Simulation summary

Within r²SCAN, CsTl4BrCl4 [P-3m1] is found to have a calculated electronic band gap of 2.9 eV.
Ho3NSe3 [C2/c] was studied in r²SCAN, where its cell volume per atom equals 24 Å³ per atom.
Within r²SCAN, MgZr3H8 [Pm-3m] is found to have a net magnetization of 0.0 μB/atom.
Within r²SCAN, Ag3F8 [P21/c] is found to have a theoretical density of 5.29 g/cm³, an energy relative to competing phases of -5 meV per atom and a cohesive energy of 2.65 eV per atom.
ScPtSn [P-62m] was studied in r²SCAN, where its cell volume per atom equals 20 Å³ per atom. Experiment gives ScPtSn (P-62c) a volume of 19.13 Å³/atom (diffraction).
Within r²SCAN, Na2FeO3 [C2] (remark: the magnetic order is undecided) is found to have a net magnetization of 0.0 μB/atom.
Sr2HfZrO6 [C2/m] was studied in r²SCAN, where its cell volume per atom equals 14 Å³ per atom.
YCuOSe [P4/nmm] was studied in an optimally tuned hybrid (PBE-based, with a spin-orbit correction), where its calculated band gap indirectness (E_dir − Eg) from the optimally tuned hybrid equals 0.00 eV.
Within r²SCAN, ScMn4Ga8 [I4/mmm] (remark: the magnetic order is undecided) is found to have a net magnetization of 0.8 μB/atom.
Within r²SCAN, CsAs4O6Cl [R3m] is found to have a r2SCAN electronic dielectric constant of 3.28.
vacancy-ordered double perovskite Cs2SnCl6 [Fm-3m] was studied in HSE06, where its calculated electronic band gap equals 3.9 eV. Measurements on it find an optical gap of 4.39 eV (powder, UV-vis absorption edge).
wurtzite-stannite copper cadmium germanium sulfide [Pmn2_1] was studied in HSE06, where its calculated electronic band gap equals 1.7 eV. Experiment gives Cu2CdGeS4 (Pmn21) a band gap of 2.05 eV (orthorhombic).
Mg2FeO3 [C2/m] was studied in r2SCAN+U (remark: the magnetic order is undecided), where its maximum local magnetic moment equals 3.49 μ_B, its Js equals 0.81 T and its lowest energy among non-FM spin configurations, referenced to FM equals 0.0 meV per magnetic atom.
Li2Hg3O3 [Cm] was studied in r²SCAN, where its net magnetization equals 0.0 μB/atom.
YRh2H6 [C2/m] was studied in r²SCAN, where its cell volume per atom equals 9 Å³ per atom.
Within HSE06, KMgAlH6 [P312] is found to have a net magnetization of 0.0 μB/atom.
Within r²SCAN, Zr2VFe3 [P6_3/mmc] is found to have an E_form of -0.1 eV per atom.
YBC4 [I41/amd] was studied in r²SCAN, where its E_form equals 0.0 eV per atom.
PrNiTeO6 [C2] was studied in r²SCAN, where its theoretical density equals 6.01 g/cm³ and its energy relative to competing phases equals 7 meV per atom.
Within PBE, double perovskite NaBa2ReO6 is found to have an E_form of -2.3 eV per atom.
TiNb3P8 [Pm] was studied in r²SCAN, where its theoretical density equals 5.00 g/cm³, its energy relative to competing phases equals 47 meV per atom, its cohesive energy equals 5.01 eV per atom and its electronic density of states at the Fermi level N(EF) equals 0.27 per eV per atom.
Within r²SCAN, Na2CuP [Cmcm] is found to have a bulk modulus B0 of 38 GPa.
TiFe [Pm-3m] was studied in r²SCAN, where its E_form equals -0.2 eV per atom. As measured, it has a formation enthalpy of -45 kJ/mol (298 K, solution calorimetry in liquid Al).
TlCa2AsTe4 [Cm] was studied in r²SCAN, where its bulk modulus B0 equals 30 GPa.
Ra2PaSbO6 [R-3] was studied in HSE06, where its calculated direct band gap equals 3.22 eV.
Within PBEsol+U+V (U and V by linear response), VO(AsO4) (vanadyl arsenate) [P4/n] (element: V) is found to have a largest atomic magnetic moment from PBEsol+U+V of 0.00 μ_B.
Ca4N3 [Fd-3m] was studied in r²SCAN, where its net magnetization equals 0.1 μB/atom.
Within PBE, TbCoBeSi [Cmcm] is found to have a shear elastic modulus of 74.1 GPa and an elastic modulus (E) of 183 GPa.
Within r²SCAN, LaIr2Al2 [P4/nmm] is found to have a theoretical density of 10.15 g/cm³, an energy relative to competing phases of -18 meV per atom, a cohesive energy of 6.04 eV per atom and an electronic density of states at the Fermi level N(EF) of 0.41 per eV per atom.
Within HSE06, KTlI2 [R-3m] is found to have a calculated direct band gap of 3.82 eV, a theoretical density of 4.55 g/cm³ and an energy relative to competing phases of 3 meV per atom.
NaYW2O8 [I-4] was studied in r²SCAN, where its theoretical density equals 6.66 g/cm³, its energy relative to competing phases equals -25 meV per atom and its cohesive energy equals 6.40 eV per atom.
Within r²SCAN, Ca6Ni16P7 [Fm-3m] is found to have a theoretical density of 6.07 g/cm³, an energy relative to competing phases of 197 meV per atom, a cohesive energy of 4.33 eV per atom and an electronic density of states at the Fermi level N(EF) of 0.60 per eV per atom.